Calculated properties

* columbite titanium dioxide: DFT (LDA) density 4.455 g/cm³, mean distance to the nearest neighbour 1.863 Å, lattice constant a 4.505 Å, lattice constant b 5.445 Å, lattice constant c 4.854 Å, mean distance from the Ti site to its 7 nearest neighbours 2.110 Å [expt.: density = 4.33 g/cm³ (columbite TiO2-II), a = 4.531, b = 5.501, c = 4.906 Å (powder, on the paper's own axes)]
* TiZr2O6 (P-3m1): rSCAN theoretical smallest direct gap 2.449 eV
* pyrochlore bismuth stannate (Fd-3m, no. 227), (001) biaxial strain, ε∥ = +4.5%, ε⊥ = 0: DFT-PBEsol mean in-plane stress, positive in tension 14.07 GPa
* SiSn (C2/c, no. 15), -0.5% biaxial strain parallel to (001): DFT-r2SCAN volume 26.7 Å³ per atom
* Co2Pt2VGe (P-6m2, no. 187): DFT-PBEsol (remark: doubtful) density of states within about 0.2 eV of the Fermi level 0.799 states/eV per atom, spin polarisation near the Fermi level 3.53 %, largest spin moment on one atom 1.232 μB
* Ga4AlNAs4 (I-4m2, no. 119): SevenNet-l3i5 (machine-learned potential) elastic constant C44 37.20 GPa, Poisson's ratio (Hill average) 0.319, Vickers hardness (empirical estimate) 4.136 GPa, longitudinal speed of sound in a polycrystal 4.560 km/s, transverse speed of sound in a polycrystal 2.353 km/s, elastic Debye temperature 285.2 K
* zinc blende aluminum nitride, at the lattice parameters of GaN: DFT-HSE06 theoretical band gap 4.45 eV [expt.: unstrained AlN (zinc blende, F-43m): band gap = 5.34 eV (indirect)]
* NaLiClI (R3m, no. 160), P = 1 GPa: DFT-PBE theoretical smallest direct gap 3.340 eV